Computed values

Task: estimate the r2SCAN result for an ordered Sc2Se0.5S2.5(201) slab in C2/m.
Answer: surface formation energy 0.5 J/m2

Task: estimate the r2SCAN result for a Cs1 O6 Pt3(001) slab in Cmcm.
Answer: valence band maximum below the vacuum level 1.6 eV

Q: What does r2SCAN give for Ge1 Sc1 Ta1 in Pnma?
A: The B0 is 128 GPa.

Task: estimate the r2SCAN+rVV10 result for the (10-17) surface of GaAl3Te4 in P3m1 (remark: may be polar).
Answer: surface formation energy 0.5 J/m2

Q: What does r2SCAN give for O4 Ru1 Sr1 in I4_1/amd?
A: The Wulff-averaged surface energy is 0.39 J/m2, the dominant facet family's share of the equilibrium crystal shape (ECS) area is 67 %, the Wulff shape flatness is 1, the elongation of the Wulff shape is 1.74, the sphericity of the equilibrium crystal shape is 0.84 and the formation energy of a 5 nm nanoparticle is -1.723 eV atom⁻¹.

Task: estimate the r2SCAN+rVV10 result for a Cs1 O5 Sc3(0001) slab in P-6m2.
Answer: valence band maximum below the vacuum level 2.3 eV

Q: What does r2SCAN give for As2 Ba1 Co8 Mn3 Sn3 in P4/mmm (remark: the magnetic order is undecided)?
A: The max. atomic moment is 3.43 μ_B, the μ_0M_s is 0.00 T, the Fermi-level spin polarization magnitude is 0.00 % and the energy of the lowest non-ferromagnetic order relative to the ferromagnetic state is -2 meV per magnetic atom.

Task: estimate the r2SCANh result for CuMg31Ti7NbN32 in P1.
Answer: computed band gap including spin-orbit coupling 2.10 eV and energy above the lowest-energy combination of other phases 58 meV atom⁻¹

Task: estimate the r2SCAN result for chalcopyrite silver gallium sulfide.
Answer: magnetic moment per atom 0.0 μ_B/atom

Task: estimate the the study of a defect in HSE06 (in r2SCAN's lattice) result for Cu on Zn's site in ZnGaPS in Pmn21.
Answer: acceptor transition level of the defect above the valence band maximum (HSE06) 0.40 eV and deepest defect level from the nearest band edge (HSE06) 0.40 eV

Q: What does r2SCAN+U give for Mn35 O40 Sb2 in P-1?
A: The B0 is 137 GPa.

Task: estimate the r2SCAN result for Cs2Cu4ScReTe4Se4 in C2.
Answer: V/N 33 Å3/atom

Q: What does r2SCAN+rVV10 give for Al32 Ge4 Na5 in P4mm?
A: The V/N is 18 Å3/atom.

Q: What does r2SCAN give for Ge5 N10 O6 Re4 Zn3 in Cm?
A: The enthalpy of formation is -0.7 eV atom⁻¹.

Q: What does r2SCAN+rVV10 give for niobium ditelluride (NbTe2) in P6_3/mmc?
A: The V/N is 28 Å3/atom.
When NbTe2 (C2/m) is measured, the volume is 26.20 Å³/atom (diffraction).

Task: estimate the r2SCAN+rVV10 result for Na2 S6 Sc5 in R-3m.
Answer: magnetic moment per atom 0.0 μ_B/atom

Q: What does r2SCAN+U give for trippkeite copper(II) metaarsenite?
A: The density is 4.44 g/cm³ and the energy above the lowest-energy combination of other phases is -8 meV atom⁻¹.
Experimentally, CuAs2O4 (P42/mbc) has a density of 4.49 g/cm³ (trippkeite, single crystal).

Q: What does r2SCAN give for PbTcO3 in Fd-3m?
A: The B0 is 163 GPa.

Q: What does r2SCAN+rVV10 give for ThRu2P2 in Pnma?
A: The magnetic moment per atom is 0.0 μ_B/atom.

Q: What does r2SCAN give for a Ge1 Si1 Zr1(106) slab in I4_1/amd?
A: The surface formation energy is 1.4 J/m2.

Task: estimate the r2SCAN+U+rVV10 result for H1 O5 Ti1 V1 in P2_1/c.
Answer: V/N 12 Å3/atom

Q: What does r2SCAN give for Ni16 Tm6 Zn7 in Fm-3m?
A: The V/N is 14 Å3/atom.

Task: estimate the r2SCAN result for Ba6 Pd24 Rh1 Y6 Zn8 in Pm-3m.
Answer: density 8.31 g/cm³, energy above the lowest-energy combination of other phases 23 meV atom⁻¹, E_coh per atom 4.11 eV atom⁻¹ and DOS at EF 0.32 per eV per atom

Q: What does r2SCAN give for C2 N2 Ta2 Zr3 in P-3m1?
A: The elastic shear modulus is 154 GPa and the Young modulus is 384 GPa.

Task: estimate the r2SCAN, against HSE06's band edges result for interstitial H in Ag2CuSbS4 in I-42m.
Answer: donor CTL below the CB minimum 0.25 eV, depth ΔE of the deepest defect level from the closer of Ec and Ev 0.25 eV, acceptor CTL w.r.t. VBM 0.44 eV and E_f(H_i⁺, EF = E_VBM) 0.59 eV

Q: What does HSE06 give for TlInCl2 in P213?
A: The computed direct band gap is 2.20 eV.

Task: estimate the r2SCAN result for SmPt4B in P6/mmm.
Answer: enthalpy of formation -0.9 eV atom⁻¹

Q: What does r2SCAN+U+rVV10 give for Cu13 O7 in P2/c (remark: the magnetic order is undecided)?
A: The magnetic moment per atom is 0.1 μ_B/atom.

Task: estimate the r2SCAN result for Na1 Sb2 Sn2 in C2/m.
Answer: elastic shear modulus 15 GPa and Young modulus 39 GPa

Task: estimate the r2SCAN result for an Au1 O6 Y3(111) slab in C2/m.
Answer: valence band maximum below the vacuum level 5.6 eV

Task: estimate the PBEsol result for a Ni3 P3 Y1(107) slab in I4/mmm (no spin).
Answer: surface formation energy 1.1 J/m2

Task: estimate the r2SCAN+rVV10 result for Sc1 Te4 Zr1 in P2/m.
Answer: elastic shear modulus 15 GPa and Young modulus 38 GPa